DFT results

Formula  Space group  Case  Functional  Calculated band gap E$_g$ [eV]  measured
CrBr$_2$  P4$_2$/mnm, no. 136  (001) slab, 7.5 Å film  hybrid DFT (HSE06)  1.93  -
TiNb$_2$Co$_8$Al  Fmm2, no. 42  -  DFT-PBEsol  0.00  -
BaCaSr$_2$Cd$_4$  Pm, no. 6  -  hybrid DFT (HSE06)  0.00  -
B$_8$P$_6$SbAs  Amm2, no. 38  -  PBEsol+D3(BJ)  0.96  -
Co$_4$Ni  Immm, no. 71  (010) slab, 7.0 Å film  hybrid DFT (HSE06)  0.00  -
In2GaAl2Sb5  I-4m2  -  HSEsol  0.91  -
PtCu$_6$  R$\bar{3}$, no. 148  -  HSE12s  0.00  -
4H-Ag  P63/mmc  (11-20) surface, 8.6 Å film  hybrid DFT (HSE06)  0.00  bulk Ag (Fm-3m): band gap = 0 eV (a metal, no gap)
Ba$_3$Sr  P$\bar{6}$m2, no. 187  (11$\bar{2}$0) slab, 8.6 Å film  HSEsol  0.00  -
IrSn$_4$  Ccce, no. 68  (010) slab, 11.5 Å film  DFT-PBEsol  0.00  bulk IrSn4 (I41/acd): band gap = 0 eV (a metal, no gap)
BeMg$_2$Te$_2$Se  Cm, no. 8  -  N12-SX  2.57  -
Ti$_4$NbN$_4$  I4/m, no. 87  (100) slab, 10.0 Å film  DFT (r2SCAN)  0.00  -
FePt$_3$Ni$_4$  Immm, no. 71  (010) slab, 3.7 Å film  hybrid DFT (HSE06)  0.00  -
KNaCa2Br6  R3  -  PBEsol+D3  4.55  -
Li$_2$BaMg$_2$Si$_2$  R$\bar{3}$m, no. 166  (10$\bar{1}$0) slab, 3.9 Å film  hybrid DFT (HSE06)  0.00  -
W$_2$Rh$_3$Zn  P4/mmm, no. 123  (110) slab, 5.9 Å film  DFT-PBEsol  0.00  -
rocksalt SnSe  -  -  mBEEF  0.00  SnSe (phase not stated): band gap = 0.9 eV (indirect, bulk)
Y$_4$IrAg$_3$  P4/mmm, no. 123  (110) slab, 4.9 Å film  DFT (r2SCAN)  0.00  -
Ru$_2$RhAl$_3$  P4/mmm, no. 123  (110) slab, 4.2 Å film  DFT (r2SCAN)  0.00  -
Cu2InAlSe4  I-42m  (100) surface, 14.2 Å film  vdW-DF2  0.43  -
Rh$_4$Ni$_5$  I4/mmm, no. 139  (100) slab, 15.5 Å film  hybrid DFT (HSE06)  0.00  -
RbLiPdF$_6$  P312, no. 149  -  HSE12s  5.33  -
Y$_2$SnTe$_4$  C2/m, no. 12  -  hybrid DFT (HSE06)  0.93  -
ReNi$_4$  I4/m, no. 87  -  HISS+SOC  0.00  -
LiRuO$_3$  Pnma, no. 62  (001) slab, 7.5 Å film  DFT (r2SCAN)  0.00  -
Ti2CrZn  P4/mmm  (110) surface, 10.8 Å film  hybrid DFT (HSE06)  0.00  -
ScPt$_2$Zn$_2$Ga$_2$  R$\bar{3}$m, no. 166  (0001) slab, 13.8 Å film  hybrid DFT (HSE06)  0.00  -
Sc$_2$In$_2$GaN$_5$  Immm, no. 71  (010) slab, 4.6 Å film  hybrid DFT (HSE06)  1.83  -
HfFeIrGa  F$\bar{4}$3m, no. 216  -  HSE03  0.94  -
2H-WTe$_2$  P6$_3$/mmc, no. 194  -  DFT (LDA)  0.81  WTe2 (1T' monolayer, Pmn21): band gap = 0.06 eV (monolayer, film, ARPES)
LaRuCoB$_2$  I$\bar{4}$m2, no. 119  (100) slab, 11.3 Å film  hybrid DFT (HSE06)  0.00  -
Sc5Pd4Zn  P4/mmm  -  r2SCAN+rVV10  0.00  -